Computed values

1. CdHg4S5 (space group Imm2): PET-OMat-S (machine-learned potential) V/N 26.8 Å³/atom
2. LaFe2Ga2 (space group I4/mmm): PBEsol E_form -0.25 eV atom⁻¹
3. YPd5Ga (space group P4/mmm), with the lattice vectors of YPd5Si: r2SCAN mean NN distance 2.590 angstrom, mean bond length between the Ga site and its 8 nearest neighbours 2.491 angstrom
4. CuAl2 (space group P2/m): PET-MAD-S 1.6 (machine-learned potential) V/N 14.1 Å³/atom; vs measured: CuAl2 (I4/mcm): volume 14.96 Å³/atom (diffraction)
5. Mg3AgCu2 (space group P4/mmm): PET-OMAD-S (machine-learned potential) shear modulus (VRH average) 32.23 GPa, polycrystalline Young's modulus (Hill) 83.75 GPa, c11 88.64 GPa, c12 58.20 GPa, c13 62.06 GPa, c33 83.72 GPa
6. Y3Si (space group Pm-3m): PET-OMat-S (machine-learned potential) E_form -0.24 eV atom⁻¹
7. MgCu2SnSSe3 (space group Cm): PET-OMat-S (machine-learned potential) V/N 23.7 Å³/atom
8. IrCoAl2 (space group Fm-3m): PBEsol calculated energy band gap 0.00 eV
9. rock-salt HfC (space group Fm-3m): rMS-RPBEl calculated energy band gap 0.00 eV
10. B6P2AsSb3 (space group P3m1): r2SCAN V/N 15.2 Å³/atom
11. InGaAlAs3 (space group P3m1), -3% axial strain in the [0001] direction: PBEsol+D3(BJ) strain energy per atom 8.077 meV per atom, uniaxial tensile stress (negative in compression) -3.494 GPa
12. Zr4TiCu (space group P4/mmm): r2SCAN E_form -0.01 eV atom⁻¹
13. Sc2AlGa (space group Fm-3m): LDA lowest q = 0 optical phonon frequency ν_opt (minus sign if imaginary) 189.6 cm-1
14. ScRh2In (space group Fm-3m): SG4 lowest q = 0 optical phonon frequency ν_opt (minus sign if imaginary) 167.7 cm-1
15. Cr3Si-type V3Pt, +0.75% axial strain in the [110] direction: MEAM (force field) V/N 14.0 Å³/atom; vs measured: unstrained V3Pt (Pm-3n): volume 13.89 Å³/atom (diffraction)
16. Mg2ZrCu (space group P4/mmm): PBEsol ⟨ρλ⟩ (orientational average) 9.724 10⁻¹⁶ Ω m², in-plane ρ_0 × λ (⊥ c) 8.182 10⁻¹⁶ Ω m², ρ_0λ along c 15.61 10⁻¹⁶ Ω m², Poisson's ratio (Hill) 0.299, longitudinal sound velocity v_l (polycrystalline) 5.031 km/s, transverse wave speed c_T in a polycrystalline solid 2.696 km/s